According to HSE06+BSE, LaScO4 in No. 8 (remark: doubtful) has a binding energy E_bind of the lowest momentum-direct exciton of 1.286 eV and a spectral position of the lowest-energy bright exciton of 3.968 eV. According to HSE06+BSE, BaMg2PNO8 in No. 143 has a binding energy E_bind of the lowest momentum-direct exciton of 1.149 eV and a n(589 nm) with excitonic effects of 1.665. According to HSE06+BSE, Mg4SiGeO8 in No. 156 has a binding energy E_bind of the lowest momentum-direct exciton of 0.790 eV and a n(589 nm) with excitonic effects of 1.769. At the HSE06+BSE level, a 2D sheet of TeSe2 in No. 166 (2-layer-thick film) shows a binding energy E_bind of the lowest momentum-direct exciton of 0.212 eV and a spectral position of the lowest-energy bright exciton of 1.098 eV. At the G0W0+BSE level, M'-YTaO4 in P2/c shows a binding energy E_bind of the lowest momentum-direct exciton of 1.147 eV, a spectral position of the lowest-energy bright exciton of 5.683 eV, an onset of the high-absorption region (α ≥ 10/μm) of 5.603 eV, a 589 nm reflectivity of 13.49 % and a real refractive index (589 nm) of 2.161. At the HSE06+BSE level, H2HgNCl in No. 51 shows a binding energy E_bind of the lowest momentum-direct exciton of 0.541 eV and a n(589 nm) with excitonic effects of 2.050. According to HSE06+BSE, a 2D sheet of ScTeI in No. 156 (2-layer-thick film) has a binding energy E_bind of the lowest momentum-direct exciton of 0.383 eV. At the HSE06+BSE level, Cs2SeO3 in No. 164 shows a binding energy E_bind of the lowest momentum-direct exciton of 1.792 eV, a spectral position of the lowest-energy bright exciton of 3.801 eV and a n(589 nm) with excitonic effects of 1.784. At the HSE06+BSE level, a (001)-oriented surface of Rb2PdH2 in No. 139 (t_film = 12.7 Å) shows a binding energy E_bind of the lowest momentum-direct exciton of 0.643 eV and a spectral position of the lowest-energy bright exciton of 1.151 eV. At the G0W0+BSE level, MgV2O6 in C2/m shows a binding energy E_bind of the lowest momentum-direct exciton of 1.960 eV, a spectral position of the lowest-energy bright exciton of 2.938 eV and a n(589 nm) with excitonic effects of 2.067. In the lab, MgMoO4 (C2/m) shows a refractive index of 1.82 (powder, at 589 nm, least principal value, grain immersion in white light). According to HSE06+BSE, MgMoO4 in No. 125 has a binding energy E_bind of the lowest momentum-direct exciton of 0.977 eV and a n(589 nm) with excitonic effects of 2.238. According to HSE06+BSE, a (110)-oriented surface of defect wurtzite HC2N3 (t_film = 3.9 Å) has a binding energy E_bind of the lowest momentum-direct exciton of 1.742 eV and a spectral position of the lowest-energy bright exciton of 2.394 eV. At the HSE06+BSE level, a sheet of ZrTeHI in R3m (1 layer) shows a binding energy E_bind of the lowest momentum-direct exciton of 0.659 eV and a spectral position of the lowest-energy bright exciton of 1.757 eV. At the HSE06+BSE level, BaCa2MgSnSiO8 in No. 143 shows a binding energy E_bind of the lowest momentum-direct exciton of 0.815 eV, a spectral position of the lowest-energy bright exciton of 4.268 eV and a n(589 nm) with excitonic effects of 1.944. According to HSE06+BSE, Ba2MgF6 in No. 139 has a binding energy E_bind of the lowest momentum-direct exciton of 1.163 eV and a n(589 nm) with excitonic effects of 1.583. According to HSE06+BSE, ZrTiSi2O8 in I-4m2 has a binding energy E_bind of the lowest momentum-direct exciton of 0.626 eV, a spectral position of the lowest-energy bright exciton of 3.844 eV, a 589 nm reflectivity of 14.20 % and a real refractive index (589 nm) of 2.209.